When beta-Ta in P42/mnm is calculated with r2SCAN, from the optical spectrum, the intraband plasma frequency is 1.75 eV. Measurements on Ta (Im-3m) find a plasma energy of 6.2 eV.

When a (10-11) slab of YbCo2Al9 in P6/mmm (no spin) is calculated with DFT-r2SCAN, the γ_surf is 1.41 J/m2.

When Bi2CrRhO6 in R3 is calculated with r2SCAN+U, the maximum on-site magnetic moment is 2.42 μB, the volume magnetization μ_0M is 0.29 T and the magnetic energy difference ΔE = E_other − E_FM (lowest-energy other order) is 3 meV per magnetic atom.

We ran r2SCAN+rVV10 on CsInGe2Br6 in R3 and found that its volume per atom is 34.2 Å3/atom.

When vaterite calcium carbonate (Cc model) is calculated with DFT-r2SCAN, the ion-clamped dielectric constant (r²SCAN) is 2.61. In experiments on CaCO3 (R-3c), the electronic permittivity is 2.17 (along c, infrared reflectance).

We ran vdW-DF3-opt2 on α-diarsenic tritelluride and found that its calculated energy gap is 0.29 eV. Experimentally, As2Te3 (C2/m) has a band gap of 1.0 eV (monoclinic, 0 K).

When ScIn3Ti2Se10 in C2/m is calculated with r2SCAN+rVV10, the shear modulus of elasticity is 23 GPa and the E is 59 GPa.

We ran DFT-HSE06 on HgCdS2 in I-42d and found that its calculated energy gap is 1.25 eV.

When LiAu2Sn2 in Pmmn is calculated with DFT-r2SCAN, the calculated density is 9.99 g cm⁻³, the E_hull (compound itself excluded from the hull) is 9 meV/atom, the cohesive energy is 3.27 eV per atom and the total DOS at the Fermi energy is 0.266 per eV per atom.

We ran r2SCAN+rVV10 on the (110) surface of CdSb2 in I4122 and found that its γ_surf is 0.47 J/m2.

We ran rev-vdW-DF2 on GeICl in Pnma and found that its calculated energy gap is 2.42 eV.

We ran r2SCAN+rVV10 on a (310) slab of PaRu3C in Pm-3m and found that its γ_surf is 2.36 J/m2.

We ran strained cells' stresses (r2SCAN) on BaCdPbP2 in R-3m (temperature: 600, bands: hse06, carriers: holes, doping: 19) and found that its longitudinal modulus used as AMSET input is 74 GPa.

When MgCu4P2 in P42/mnm is calculated with DFT-r2SCAN, the calculated energy gap is 0.00 eV.

We ran AMSET without the carriers' screening of phonons (r2SCAN's bands fitted to HSE06's, with spin-orbit coupling) on ZrAuAl in F-43m (temperature: 900, bands: hse06, carriers: holes, doping: 19) and found that its Seebeck coefficient calculated with AMSET at 900 K and a hole concentration of 10¹⁹ cm⁻³ is 423 uV/K, its peak thermoelectric power factor (PF) for holes calculated with AMSET at 900 K is 61.9 μW/(cm K²), its AMSET best-axis power factor S²σ at optimal hole doping at 900 K is 61.9 μW/(cm K²), its ratio of the maximum p-type power factor along the best axis to the worst-axis power factor at the same carrier concentration (AMSET, 900 K) is 1.0 and its p-type zT_max at 900 K for an assumed κ_lat is 2.31.

When rutile tin(IV) oxide is calculated with a thermal average over PBEsol's bands (fitted to HSE06's), the electron conductivity effective mass (HSE06) is 0.234 mₑ.